* WMo2ReS8 in Pmm2, neutral W interstitial, 24-atom cell, from the pure elements: TPSS (remark: doubtful: it includes the strain energy of another functional's geometry) E_form 4.0 eV
* TiSi₂ in P2₁/m, No. 11: r2SCAN theoretical VBM–CBM gap 0.0 eV; vs experiment: TiSi2 (ε): band gap 0 eV (metallic, no gap)
* Cd₂SSe in Cm, No. 8, neutral Sᵢ, 36-atom cell: r2SCAN largest displacement magnitude among host-lattice atoms 1.140 Å
* chalcopyrite ZnSiAs2 in I-42d, neutral As vacancy, 32-atom cell: PBEsol average outward breathing displacement of the defect's nearest neighbours 0.019 Å, largest displacement magnitude among host-lattice atoms 0.372 Å
* NbTaC₂ in Pmma, No. 51: RPBE density of states within about 0.4 eV of the Fermi energy 0.409 states/eV per atom
* PdZnAl4 in R-3m, neutral Pd vacancy, 24-atom cell, from the pure elements: PET-OMAD-S (machine-learned potential) E_form 3.0 eV
* Pt4TeS3Se4 in P3m1: LAK theoretical electronic gap between occupied and empty levels 0.000 eV
* SnGeSe2 in P4/mmm: rev-vdW-DF2 theoretical VBM–CBM gap 0.0 eV
* CrAl₃Zn₂S₈ in R3̄m, No. 166: PBE B0 86 GPa
* TiO2(B) in C2/m, (110) surface, 10.7 Å film: PBE IP 7.3 eV; vs experiment: TiO2 (P42/mnm): ionisation energy 8 eV ((110) face)
* GeSb2Se4 in R3m, sheet, 1 layer: LDA (remark: doubtful) EA 5.1 eV
* Zr₂Hf₂CN₃ in P6̄m2, No. 187: RPBE density of states within about 0.4 eV of the Fermi energy 0.260 states/eV per atom
* W6Cr7 in R-3m, (10-11) surface, 12.4 Å film: PBE (remark: doubtful) average nearest-neighbor distance 2.458 Å, slab thickness d between the centres of the outermost atoms 11.33 Å, shortest interatomic distance d_min 2.190 Å
* Al₄Cu in Immm, No. 71, (001) facet, 21.1 Å film: PBEsol average nearest-neighbor distance 2.698 Å, slab thickness d between the centres of the outermost atoms 19.26 Å, shortest interatomic distance d_min 2.651 Å
* Ga4Al2N4SbP in Cm: LDA theoretical VBM–CBM gap 0.0 eV
* Rh₅Ir, (100) film, about 13 Å thick ({111} on the underlying cubic axes), with Cu for the outermost Rh: PBEsol (remark: doubtful) density of states within about 0.2 eV of the Fermi energy 1.193 states/eV per atom
* ZrHfN₂ in P6̄m2, No. 187, Se(N), 25% Se: LDA density of states within about 0.4 eV of the Fermi energy 0.417 states/eV per atom
* isoferroplatinum (FePt₃), (111) facet, 4.5 Å film: MEAM (force field) (remark: not the ground state) specific surface energy 2.1 J/m2
* AlGaIn₂O₆ in Cm, No. 8: PBEsol ρ_calc 6.248 g cm⁻³, average nearest-neighbor distance 1.947 Å, lattice parameter a 11.23 Å, lattice parameter b 3.101 Å, unit-cell parameter c 6.653 Å, β (conventional cell) 104.3 °
* GaAlAs₂ in Cm, No. 8, (010) facet, 7.9 Å film: rSCAN (remark: doubtful: it includes the strain energy of another functional's geometry) specific surface energy 0.7 J/m2
* NaHS, (100) film, about 11 Å thick (on the ordered crystal's own axes), with Li for the outermost Na: LDA theoretical minimum direct band gap 2.779 eV
* MoSeTe in P3̄m1, No. 164: PBE theoretical VBM–CBM gap 0.5 eV
* Cu, (0001) film, about 14 Å thick, with Co for the outermost Cu: PBEsol magnetization M 0.5 μ_B/atom
* Sr₃Ba in Fm3̄m, No. 225: PBEsol density of states within about 0.4 eV of the Fermi energy 1.366 states/eV per atom